DFT results

Task: estimate the PET-MAD-S 1.6 (machine-learned potential) result for Cr2MoO9 (#65).
Answer: softest optical mode frequency at q = 0 (negative if unstable) -569.1 cm⁻¹

Q: What does PBEsol give for ordered Sc0.75In0.25N (#12) (-1.5% biaxial strain in the (001) plane)?
A: The cell volume per atom is 11.3 Å³ per atom.

Q: What does PBE give for Co7Fe2Ni (#156) (+3% biaxial strain in the (0001) plane)?
A: The cell volume per atom is 11.5 Å³ per atom.

Q: What does SCAN give for O8Ti3W (#12)?
A: The total magnetic moment per atom is 0.17 μ_B/atom.

Task: estimate the PBE result for LuScTa2O8 (P2) (-2.25% biaxial strain in the (001) plane) (remark: doubtful).
Answer: electron effective mass m* 1.90 m₀

Q: What does PBEsol give for LaMg7 (#123) (-2% biaxial strain in the (001) plane) (remark: doubtful)?
A: The N(EF) is 0.536 states/eV per atom.

Task: estimate the PBEsol result for K2OsI5Br (I4mm) (remark: doubtful: it includes the strain energy of another functional's geometry).
Answer: E_f -0.79 eV per atom

Task: estimate the r2SCAN result for FeB-type HfSi.
Answer: electronic DOS in a window of about ±0.4 eV centered on the Fermi energy 0.245 states/eV per atom

Task: estimate the PBE result for PbSb2O6 (R3).
Answer: softest optical mode frequency at q = 0 (negative if unstable) 65.15 cm⁻¹

Q: What does vdW-DF2 give for an ultrathin sheet of CdCl2 (+1% biaxial strain in its plane)?
A: The E_vac − E_CBM is 4.93 eV.

Q: What does LDA+U give for Ba2CrMgO6 (#123)?
A: The electronic DOS in a window of about ±0.2 eV centered on the Fermi energy is 0.382 states/eV per atom.

Q: What does MACE-MPA-0 (machine-learned potential) give for shandite-type Co3S2Sn2?
A: The cell volume per atom is 15.5 Å³ per atom.
Experimentally, it has a volume of 15.54 Å³/atom (diffraction).

Q: What does PBEsol give for PbSiSn2 (#160) (-1% uniaxial strain along [0001])?
A: The electronic DOS in a window of about ±0.2 eV centered on the Fermi energy is 0.124 states/eV per atom, the strain energy is 0.754 meV atom⁻¹ and the uniaxial stress (tension positive) is -0.716 GPa.

Q: What does r2SCAN give for hexagonal Na3Sb (P63/mmc) (at 1.5 GPa)?
A: The lattice parameter a is 5.218 Å, the c is 9.262 Å, the crystal density is 2.900 g/cm3, the average distance from each atom to its closest neighbor is 3.045 Å, the distance from antimony to the closest atom in its first coordination shell is 3.013 Å and the longest Sb bond length in the first coordination shell is 3.383 Å.
In the lab, Na3Sb (Na3As type, P63/mmc) at ambient pressure shows a density of 2.67 g/cm³. In the lab, Na3Sb (α, hexagonal, P63/mmc) at ambient pressure shows a = 5.36, c = 9.5 Å.

Task: estimate the GFN1-xTB (tight binding) result for h-BN (+1.5% uniaxial strain along [1-100], other dimensions held) (remark: doubtful).
Answer: orientationally averaged effective hole mass (harmonic average) 1.270 m₀

Task: estimate the GFN1-xTB (tight binding) result for an ultrathin sheet of S2W (-2% biaxial strain in its plane).
Answer: strain energy 10.79 meV atom⁻¹ and avg. in-plane σ2D (tension > 0) -3.031 N/m

Q: What does r2SCAN give for F12Fe3K2Ti (#12)?
A: The total magnetic moment per atom is 0.22 μ_B/atom.

Q: What does PBE+D3(BJ) give for O4SnZn3 (#44)?
A: The calculated smallest valence-to-conduction band gap at the same k-point is 1.977 eV.

Task: estimate the PBE result for La2AsF2Cl (P4mm).
Answer: lattice parameter a 4.216 Å, c 6.992 Å, crystal density 5.693 g/cm3 and average distance from each atom to its closest neighbor 2.697 Å

Task: estimate the PBEsol result for Mg2Pb2Se3Te (#160).
Answer: orientationally averaged effective hole mass (harmonic average) 0.594 m₀

Task: estimate the r2SCAN result for SSe7Sn2W2 (#156).
Answer: electronic DOS in a window of about ±0.4 eV centered on the Fermi energy 0.202 states/eV per atom

Q: What does PBEsol give for AgCs5Te3 (#189) (remark: without LO-TO splitting)?
A: The top zone-centre optical mode is 132 cm⁻¹.

Task: estimate the SCAN result for C2Ge2Si3Sn (#156).
Answer: electronic DOS in a window of about ±0.2 eV centered on the Fermi energy 0.213 states/eV per atom

Task: estimate the MACE-MPA-0 (machine-learned potential) result for BaCa3O (#221).
Answer: bulk modulus K 26 GPa

Q: What does LDA give for Re2SeTe3 (P3m1)?
A: The total magnetic moment per atom is 0.00 μ_B/atom.

Q: What does LDA give for Co4MoNi2Ta (#38) (+1.6% biaxial strain in the (010) plane, other dimensions held)?
A: The electronic DOS in a window of about ±0.2 eV centered on the Fermi energy is 0.902 states/eV per atom, the spin polarization near EF is -23.51 %, the maximum atom-resolved spin moment is 0.170 μB, the strain energy is 11.37 meV atom⁻¹ and the average in-plane stress (tensile positive) is 10.10 GPa.

Task: estimate the PBE result for HfO4S4W3 (#65) (-1.5% biaxial strain in the (001) plane).
Answer: lattice parameter a 6.882 Å, b-axis lattice constant 8.438 Å, c 6.190 Å, crystal density 8.522 g/cm3, average distance from each atom to its closest neighbor 2.150 Å and distance from sulfur to the closest atom in its first coordination shell 2.359 Å

Q: What does rev-vdW-DF2 give for CdSe2Si (#187)?
A: The electronic DOS in a window of about ±0.2 eV centered on the Fermi energy is 0.253 states/eV per atom.

Q: What does PBEsol give for InCuO (P2/c) (+1.5% uniaxial strain along [100]) (remark: doubtful)?
A: The uniaxial stress (tension positive) is 0.373 GPa.

Q: What does PET-MAD-S 1.6 (machine-learned potential) give for Mg6S3Se2Te (#156) (remark: without LO-TO splitting)?
A: The top zone-centre optical mode is 396 cm⁻¹.

Q: What does PBE give for Co2Fe3Pd5 (#12) (-0.8% biaxial strain in the (100) plane)?
A: The cell volume per atom is 13.5 Å³ per atom.

Task: estimate the PBE result for N2W (#194) (-2.4% uniaxial strain along [0001]).
Answer: calculated smallest valence-to-conduction band gap at the same k-point 1.500 eV